Formula & Symmetry & System & measured & Functional & Result \\
\hline
Pd3PtZr2Si4 & P-4m2 & - & - & PBEsol & near-Fermi-level density of states (DOS, window half-width ≈ 0.2 eV) 0.469 states/eV per atom; G_VRH 50.15 GPa; Hill Young's modulus EH 137.3 GPa; second-order elastic constant C11 238.7 GPa; second-order elastic constant C12 133.0 GPa; second-order elastic constant C13 148.3 GPa \\
NiPd2WGe2 & P-4m2 & at 12 gigapascals & - & PBEsol & near-Fermi-level density of states (DOS, window half-width ≈ 0.2 eV) 0.992 states/eV per atom \\
WMo2Ni2 & I4mm & -0.8% uniaxial strain along [001] & - & PBEsol & near-Fermi-level density of states (DOS, window half-width ≈ 0.2 eV) 0.360 states/eV per atom; strain energy per atom 1.117 meV per atom; σ (uniaxial, tension positive) -3.274 GPa \\
NiBiO3 & R3m & using the BiFeO3 cell parameters & unstrained NiBiO3 (P-1): ordered moment = 1.76 μB (for Ni, 5 K, neutron powder diffraction) & r²SCAN & near-Fermi-level density of states (DOS, window half-width ≈ 0.2 eV) 0.210 states/eV per atom; electron spin polarization in an energy window around EF 64.53 %; maximum local spin moment 1.130 μ_B \\
ZnSnBi2 & Pmmn & -2% uniaxial strain along [001] & - & PBEsol & near-Fermi-level density of states (DOS, window half-width ≈ 0.2 eV) 0.474 states/eV per atom; strain energy per atom 0.841 meV per atom; σ (uniaxial, tension positive) -0.489 GPa \\
Ti2TaS2Se4 & Cm & (001) biaxial strain, ε = -1% & - & LDA & near-Fermi-level density of states (DOS, window half-width ≈ 0.2 eV) 0.447 states/eV per atom \\
GaCu2Mn & F-43m & - & - & PBEsol & near-Fermi-level density of states (DOS, window half-width ≈ 0.2 eV) 0.421 states/eV per atom; avg. Fermi velocity vF 5.982 10⁵ m/s; electron spin polarization in an energy window around EF -15.39 %; G_VRH 34.61 GPa; Hill Young's modulus EH 95.92 GPa; maximum local spin moment 3.170 μ_B \\
Ni2SiGe & Fm-3m & at 4 GPa & - & SCAN & near-Fermi-level density of states (DOS, window half-width ≈ 0.2 eV) 0.326 states/eV per atom; avg. Fermi velocity vF 6.831 10⁵ m/s \\
AlNi2PtSc4 & R-3m & -1.5% (0001) biaxial strain, out-of-plane dimension fixed & - & r²SCAN & near-Fermi-level density of states (DOS, window half-width ≈ 0.2 eV) 0.607 states/eV per atom; strain energy per atom 6.637 meV per atom; average in-plane normal stress (+ tensile, − compressive) -4.254 GPa \\
cubic BaFeO3 & Pm-3m & +1.2% uniaxial strain along [111] & - & LDA & near-Fermi-level density of states (DOS, window half-width ≈ 0.2 eV) 0.253 states/eV per atom; electron spin polarization in an energy window around EF -24.25 %; maximum local spin moment 2.756 μ_B \\
Ga3Ni4Cd & R-3m & - & - & PBEsol & near-Fermi-level density of states (DOS, window half-width ≈ 0.2 eV) 0.434 states/eV per atom \\
Ta2Se & P4/nmm & -3% (001) biaxial strain, out-of-plane dimension fixed & - & BEEF-vdW & near-Fermi-level density of states (DOS, window half-width ≈ 0.2 eV) 0.754 states/eV per atom; strain energy per atom 37.28 meV per atom; average in-plane normal stress (+ tensile, − compressive) -10.57 GPa \\
CuPtRhTi & Pmmm & at 1.5 gigapascals & - & SG4 & near-Fermi-level density of states (DOS, window half-width ≈ 0.2 eV) 0.212 states/eV per atom; avg. Fermi velocity vF 4.058 10⁵ m/s \\
CuPt4Fe3 & P4/mmm & - & - & PBEsol & near-Fermi-level density of states (DOS, window half-width ≈ 0.2 eV) 0.647 states/eV per atom; electron spin polarization in an energy window around EF -26.92 %; G_VRH 100.9 GPa; Hill Young's modulus EH 263.9 GPa; second-order elastic constant C11 413.9 GPa; second-order elastic constant C12 102.6 GPa \\
Ga2AuCoLa & P4/nmm & - & - & WC & near-Fermi-level density of states (DOS, window half-width ≈ 0.2 eV) 0.846 states/eV per atom \\
Ir3FeHf2 & Cmmm & under uniaxial strain of +0.75% in the [001] direction & - & LDA & near-Fermi-level density of states (DOS, window half-width ≈ 0.2 eV) 0.826 states/eV per atom; electron spin polarization in an energy window around EF -34.45 %; maximum local spin moment 1.678 μ_B \\